Computed values

HgBe2S2Se (R3m) was studied in HSE06, where its calculated VBM–CBM gap equals 1.2 eV.
Within HSE06, intermetallic MgTiPd2 (No. 225) (fixed MgHfPd2 cell) is found to have a softest optical mode frequency at q = 0 (negative if unstable) of 68.68 cm^-1.
hafnium zirconium titanium nitride (HfZr2TiN4) (No. 187) was studied in PBEsol, where its C33 equals 574.9 GPa, its C44 equals 113.9 GPa, its Poisson's ratio νH in the Hill approximation equals 0.257, its polycrystalline longitudinal elastic wave velocity vl equals 7.424 km s⁻¹, its transverse wave speed cT in a polycrystalline solid equals 4.246 km s⁻¹ and its elastic Debye temperature θD equals 629.9 K.
Within r2SCAN+D3(BJ), Cs2SnI3Br (No. 107) (remark: doubtful: it includes the strain energy of another functional's geometry) is found to have a formation energy of -1.5 eV atom⁻¹.
potassium palladium hydride (K2PdH6) (No. 225) was studied in r2SCAN+D3(BJ)-ATM, where its calculated VBM–CBM gap equals 3.7 eV.
cesium sodium lithium selenide (Cs2NaLiSe2) (No. 115) was studied in HISS (remark: doubtful: it includes the strain energy of another functional's geometry), where its formation energy referenced to the P4/nmm phases of CsNaSe and CsLiSe equals 21.91 meV atom⁻¹.
cesium silver sulfide (CsAgS) (No. 187) was studied in r2SCAN, where its conduction-band effective mass equals 0.15 mₑ.
intermetallic Au2Cu3In (No. 189) was studied in r2SCAN, where its unit cell dimension a equals 4.940 Å, its cell length c equals 4.353 Å, its ρ_calc equals 12.62 g/cm3 and its mean nearest-neighbor separation equals 2.724 Å.
Within HSE06, tungsten iron silicide (WFe3Si2) (No. 123) (+0.75% [100] uniaxial strain) (remark: without LO-TO splitting) is found to have a top zone-centre optical mode of 475 cm^-1.
Within BLYP+D3(BJ)-ATM, beryllium zinc telluride (BeZn3Te4) (No. 215) (under biaxial strain of -3% in the (001) plane) (remark: without LO-TO splitting) is found to have a top zone-centre optical mode of 454 cm^-1.
BaLaZn2Sn2 (P-3m1) was studied in r2SCAN (remark: doubtful), where its Drude plasma energy ħω_p along the c axis equals 0.361 eV and its ρλ product along [001] equals 1114 10⁻¹⁶ Ω m².
Within r2SCAN, CdZn2Te3 (Cc) (+1.5% biaxial strain in the (001) plane, other dimensions held) is found to have a strain energy per atom of 4.674 meV atom⁻¹ and an average of the two in-plane principal stresses (tension taken as positive) of 1.569 GPa.
HfNb3CN3 (No. 221) was studied in r2SCAN, where its bulk elastic modulus equals 313 GPa.
Within PBEsol, intermetallic MgTiIrIn (No. 216) is found to have a formation energy of -0.4 eV atom⁻¹.
Within r2SCAN, intermetallic SrZn5 (No. 191) is found to have a mean atomic volume of 19 Å^3/atom. Measurements on SrZn5 (Pnma) find a volume of 19.59 Å³/atom (diffraction).
intermetallic TaPtRhZn (No. 119) was studied in SevenNet-l3i5 (machine-learned potential), where its C44 equals 66.55 GPa and its Poisson's ratio νH in the Hill approximation equals 0.390.